Formula  Symmetry  System  Theory  Remark  Result  lab value
CuAu-ordered InGaSb2  P-4m2  -  PET-MAD-S 1.6 (machine-learned potential)  -  mean atomic volume 31.9 A^3/atom  -
Cd2Zn2Se3Te  Pm  -  Stillinger-Weber (force field)  -  lowest Γ-point phonon frequency excluding acoustic modes (imaginary reported as negative) 70.63 cm-1  -
SbPbS2  P63/mmc  -  r2SCAN meta-GGA  -  mean atomic volume 27.4 A^3/atom  -
Ti3V3Al2C4  P3m1, no. 156  -  DFT (PBE)  -  density of states N(E) averaged over approximately EF ± 0.4 eV 0.443 states/eV per atom  -
Sn2BiNbO6  -  free-standing 2D crystal  BLYP  -  IP 5.35 eV  -
AgCuAl  R3m  -  DFT (PBE)  -  lattice parameter a 2.865 Å; cell length c 19.28 Å; mass density 7.212 g/cm³; mean nearest-neighbour distance 2.627 Å  -
cubic SrTiO3  -  -  rigid-ion Morse (force field)  -  K0 169 GPa  bulk modulus 172 GPa
PtIr3GeSi3  Pm, no. 6  uniaxial strain ∥ [010]: +0.8%  DFT (PBEsol)  -  longest Si bond length in the first coordination shell 2.849 Å; average lateral strain -0.262 %  -
bilayer iridate Sr3Ir2O7  Ccce, no. 68  uniaxial strain ∥ [100]: -1%  r2SCAN meta-GGA  -  computed bandgap energy 0.00 eV  unstrained Sr3Ir2O7 (Ruddlesden-Popper n=2, Ccce): band gap 0.1 eV (single crystal, 10 K, reflectance and ellipsometry)
Fe3Co3Cd2C2  P4mm, no. 99  -  PET-OMat-S (machine-learned potential)  -  Hill-averaged shear modulus GH 79.91 GPa; VRH-averaged elastic modulus E 208.0 GPa; C11 308.1 GPa; C12 112.6 GPa; C13 107.1 GPa; C33 304.9 GPa  -
Mg3Cd5O8  P3m1  -  DFT (PBE)  doubtful: it includes the strain energy of another functional's geometry  formation energy from the elements -1.47 eV/atom  -
Ba2ZrTiO6  Fm-3m, no. 225  pressurized to 20 GPa  DFT-LDA  -  computed bandgap energy 2.48 eV  Ba2ZrTiO6 (alloy, Pm-3m) at ambient pressure: band gap 3.3 eV (diffuse reflectance)
α-NaAlO2  -  (0001) in-plane biaxial strain of -1.2%  DFT (PBEsol)  -  average electron effective mass 0.39 m₀  -
NiOCl  -  free-standing 2D crystal  DFT-LDA  -  computed bandgap energy 0.00 eV  -
Cd3NSb  Pmmm, no. 47  -  DFT (PBE)  -  density of states N(E) averaged over approximately EF ± 0.4 eV 0.305 states/eV per atom  -
SiC  Cm, no. 8  uniaxial strain ∥ [010]: +0.8%  DFT (PBEsol)  -  longest Si bond length in the first coordination shell 1.944 Å; average lateral strain -0.177 %  -
MnFe2Ni9  P4/mmm  +1.6% biaxial strain in the (001) plane  DFT (PBEsol)  -  out-of-plane strain normal to (001) -1.843 %  -
TiTa2V5C4  P3m1, no. 156  (0001) in-plane biaxial strain of -1.5%  DFT (PBEsol)  -  out-of-plane strain normal to (0001) 0.786 %  -
LaLuAl2O6  R32, no. 155  uniaxial [0001] strain of +2%, laterally clamped  DFT (PBE)  -  computed bandgap energy 5.06 eV  -
cinnabar (HgS)  -  -  PBE+D3(BJ)  -  lattice parameter a 4.165 Å; cell length c 9.510 Å; mass density 8.111 g/cm³; mean nearest-neighbour distance 2.410 Å; min. S–1NN distance 2.410 Å; longest S bond length in the first coordination shell 2.410 Å  a = 4.149, c = 9.495 Å (cinnabar, 298 K, X-ray diffraction), density 8.12 g/cm³ (cinnabar, 293 K)
Ti3SiO8  P2/m, no. 10  -  DFT (PBE)  -  mean atomic volume 10.0 A^3/atom  -
Cd5SSe2Te2  R3m  -  DFT (PBE)  -  lattice parameter a 4.465 Å; cell length c 54.74 Å; mass density 5.308 g/cm³; mean nearest-neighbour distance 2.688 Å; min. Se–1NN distance 2.676 Å; longest Se bond length in the first coordination shell 2.714 Å  -
ScGaAl2N4  P4mm, no. 99  -  DFT (PBE)  -  computed minimum vertical band gap 0.781 eV  -
FeCoNiAl  P4mm, no. 99  -  DFT (PBEsol)  -  lattice parameter a 2.866 Å; cell length c 5.514 Å; mass density 7.348 g/cm³; mean nearest-neighbour distance 2.431 Å; min. Ni–1NN distance 2.457 Å; longest Ni bond length in the first coordination shell 2.866 Å  -
W2SSe3  P-6m2  P-6m2 order with 15% unlike pairs  GFN1-xTB (tight binding)  -  energy measured from that of the P-3m1 ordering with an unlike-pair fraction of 20% -8.788 meV atom⁻¹  -
ordered Sn0.5Ge0.1Si0.4  Imm2, no. 44  (001) in-plane biaxial strain of -2%  HSE06@PBE  -  computed minimum vertical band gap 1.381 eV  -
MgLa2TiO6  P2_1/c, no. 14  +0.75% shear, axes [010] and [100]  DFT (PBEsol)  -  mean nearest-neighbour distance 2.052 Å; min. Mg–1NN distance 2.054 Å; longest Mg bond length in the first coordination shell 2.077 Å  -
BiSbSeTe2  -  sheet, +3% biaxial strain in its plane  DFT (PBE)  -  hole eff. mass (directional harmonic avg.) 0.658 m₀; strain energy per atom 12.78 meV atom⁻¹; mean normal membrane stress (tension positive) 2.051 N/m  -
W2TeO9  Cmmm, no. 65  -  WC  -  computed bandgap energy 0.54 eV  -
WCrSi4  Cmmm  +1.6% biaxial strain in the (001) plane  DFT-LDA  doubtful  strain energy per atom 10.70 meV atom⁻¹  -
ordered HfS0.5Se1.5  P3m1, no. 156  (0001) in-plane biaxial strain of -1%  LDA (VWN)  doubtful: the gap is so narrow that the bands may be crossed or inverted  computed bandgap energy 0.03 eV  unstrained HfS0.5Se1.5 (alloy, P-3m1): band gap 1.35 eV (300 K, optical absorption edge)
ordered Ge2.5Sn0.5N4  Pm, no. 6  -  PET-OMat-S (machine-learned potential)  -  lowest Γ-point phonon frequency excluding acoustic modes (imaginary reported as negative) 88.14 cm-1  -